DFT results

compound & space group & case & lab value & method & volume [Å³ per atom] \\
\hline
GaAl$_{4}$As$_{5}$ & #82 & - & - & AM05 & 23 \\
Cs₂V₂TeSSe₄ & P1, triclinic & - & - & HISS & 32 \\
PbCdSe$_{2}$ & #26 & - & - & DFT (PBEsol) & 32 \\
Nb3TiCN2 & Imm2 & - & - & DFT (PBEsol) & 12 \\
Pb2Sn2S3Te & Pmmm & - & - & r2SCANh & 28 \\
ZrNi$_{4}$Cu & #216 & - & - & MACE-MPA-0 (machine-learned potential) & 13 \\
Ti2WNi & Fm-3m & - & - & DFT (PBEsol) & 14 \\
PdAu$_{2}$Sn$_{4}$ & #166 & +1% uniaxial deformation along [0001] & - & HISS+SOC & 23 \\
CrB-type YSi & #63 & biaxially strained by +3% in the (100) plane & - & DFT (r2SCAN) & 23 \\
CV2 & P-3m1 & -1.2% uniaxial strain along [11-20] & unstrained CV2 (Pbcn): volume = 10.99 Å³/atom (diffraction) & HISS & 10 \\
Ba$_{2}$ZrTiN$_{4}$ & #99 & biaxially strained by +1.2% in the (001) plane & - & DFT (LDA) & 16 \\
Cs$_{2}$SnCl$_{3}$Br & #107 & - & - & SevenNet-0 (machine-learned potential) & 41 \\
La$_{3}$YO$_{6}$ & #8 & - & - & hybrid DFT (HSE06) & 16 \\
CaYPt$_{2}$ & #123 & - & - & DFT (LDA) & 20 \\
NiSn$_{4}$ & #139 & - & - & DFT (PBEsol) & 23 \\
Be$_{2}$CdZn$_{2}$S$_{5}$ & #160 & biaxially strained by +3% in the (11$\bar{2}$0) plane & - & hybrid DFT (HSE06) & 19 \\